Calculated properties

| compound | space group | case | theory | remark | volume per atom [Å3/atom] | observed |
|---|---|---|---|---|---|---|
| Ca<sub>2</sub>Cu<sub>6</sub>P<sub>5</sub> | I4/mmm, #139 | - | PBEsol | - | 14.6 | - |
| C8H20AuF6N4P | C2/m | at 1 GPa | SevenNet-l3i5+D3(BJ) (machine-learned potential) | - | 8.9 | C8H20AuF6N4P (C2/m) at ambient pressure: volume 9.40 Å³/atom (90 K, diffraction) |
| SBN50 | P2/m, #10 | -2.4% biaxial strain in the (100) plane | PBEsol | - | 13.2 | - |
| Pd<sub>3</sub>FePt<sub>4</sub> | P4/mmm, #123 | - | HISS | doubtful | 14.9 | - |
| Mo<sub>2</sub>IrCo<sub>5</sub> | Amm2, #38 | - | PBEsol | - | 11.7 | - |
| YbFeIn<sub>5</sub> | P4/mmm, #123 | - | LAK | not the ground state | 24.9 | - |
| Mg2Ti3O8 | C2/m | - | HSE06 | - | 10.8 | - |
| Sc<sub>4</sub>ZrHg | P4/mmm, #123 | - | r2SCAN | - | 23.5 | - |